Formula, Space group, Case, Functional, Remark, Result, experimental value
Hf3TiAl2C2, P3m1, +1.5% biaxial strain in the (10-10) plane, r²SCAN, -, computed E_gap 0.00 eV, -
MgCdS2, "R3m, no. 160", (0001)-plane biaxial strain: -1%, PET-OMat-S (machine-learned potential), -, lowest zone-centre optic mode frequency (negative when imaginary) 58.91 1/cm, -
GaAlP2, "P-4m2, no. 115", -, GGA-PBEsol, -, length of lattice vector a 3.858 Å; unit cell dimension c 5.452 Å; ρ_calc 3.246 g/cm^3; mean NN distance 2.361 Å; minimum first-shell distance around P 2.361 Å; longest P bond length in the first coordination shell 2.363 Å, -
perovskite YVO3, "Pnma, no. 62", starting from the orthorhombic Pnma phase, GGA-PBEsol, -, net spin moment 0.40 Bohr magnetons per atom, -
In3GaN4, "P3m1, no. 156", -, GFN1-xTB (tight binding), -, volume per atom 16.1 Å³ per atom, -
Pb2SSe, -, two-dimensional crystal, r²SCAN, doubtful, hole conductivity effective mass (directional harmonic mean) 0.305 m_0, -
nickel phosphorus trisulfide (NiPS3), "C2/m, no. 12", (001)-plane biaxial strain: +0.75%, LDA, -, maximum local spin moment 1.038 Bohr magnetons, "unstrained NiPS3 (monoclinic layered honeycomb, C2/m): ordered moment 1.05 μB (for Ni, quoted from earlier experiment)"
SnSb2S2Te2, -, "two-dimensional crystal, +4% in-plane biaxial strain", revPBE, doubtful, electron affinity 5.00 eV, -
InB4P5, "Cm, no. 8", -, GFN1-xTB (tight binding), -, volume per atom 14.3 Å³ per atom, -
CuAu-type InGaP2, -, -, PW91, -, "computed direct gap Eg,dir 0.713 eV", "InGaP2 (alloy, F-43m): band gap 1.9 eV (295 K)"
MoCu5, "R-3c, no. 167", -, LDA, -, enthalpy of formation 0.29 eV per atom, -
chromium disulfide (CrS2), "Fd-3m, no. 227", (001)-plane biaxial strain: -3%, PET-OMat-S (machine-learned potential), -, "elastic strain energy 7.846 meV per atom; average in-plane normal stress (+ tensile, − compressive) -2.600 GPa", -
zinc-blende titanium carbide, "F-43m, no. 216", -, revPBE, doubtful: it includes the strain energy of another functional's geometry, energy relative to the rock-salt phase 638.3 meV per atom, -
MgCdAl4O8, "F-43m, no. 216", -, GGA-PBEsol, -, B0 190 GPa, -
ZnFeSe2, P-4m2, "+2% uniaxial strain along [001], other dimensions held", rev-vdW-DF2, -, mean NN distance 2.484 Å; minimum first-shell distance around Se 2.484 Å; longest Se bond length in the first coordination shell 2.484 Å, -
Sr2HfRuO6, "I4/m, no. 87", uniaxial strain ∥ [100]: +2.4%, SevenNet-l3i5 (machine-learned potential), -, volume per atom 13.3 Å³ per atom, -
half-Heusler lithium zinc phosphide, -, (001)-plane biaxial strain: -1%, mBJ, -, hole conductivity effective mass (directional harmonic mean) 0.313 m_0, -
hafnium oxysulfide (HfOS), "P213, no. 198", "+1.5% biaxial strain in (001), no Poisson relaxation", GGA-PBEsol, -, mean NN distance 2.234 Å; minimum first-shell distance around Hf 2.072 Å; longest Hf bond length in the first coordination shell 2.080 Å, -
Sc2S3, C2/m, "+1% uniaxial strain along [010], other dimensions held", GGA-PBE, -, mean NN distance 2.563 Å; minimum first-shell distance around S 2.557 Å; longest S bond length in the first coordination shell 2.649 Å, -
Ba2BiSbO6, "P4/mmm, no. 123", "[001], [110] shear strain component = +1.2%", GGA-PBEsol, -, mean NN distance 2.279 Å; minimum first-shell distance around Bi 2.149 Å; longest Bi bond length in the first coordination shell 2.273 Å, -
Ag4Bi, "Ccce, no. 68", under 0.5 GPa, GGA-PBE, -, N(E) within ~0.2 eV of EF 0.323 states/eV per atom, -
Cd6SeS2Te3, "P31m, no. 157", -, SevenNet-0 (machine-learned potential), -, G_Hill 9.73 GPa; Young's modulus (Voigt–Reuss–Hill average) 26.88 GPa; C11 49.29 GPa; C12 32.23 GPa; C13 28.66 GPa; C33 60.64 GPa, -
SbNbO4, "Pnna, no. 52", -, PET-OMAD-S+D3(BJ) (machine-learned potential), -, volume per atom 13.2 Å³ per atom, SbNbO4 (Pna21): volume 13.47 Å³/atom (diffraction)
LiPO2, "P4mm, no. 99", -, LDA, -, hole conductivity effective mass (directional harmonic mean) 0.849 m_0, -